Calculated properties

ScTe [P6₃/mmc, no. 194], external pressure of 4.5 GPa by MS2 -> volume 23.5 Å³ per atom; vs measured: ScTe (P63/mmc) at ambient pressure: volume 24.71 Å³/atom (293 K, diffraction)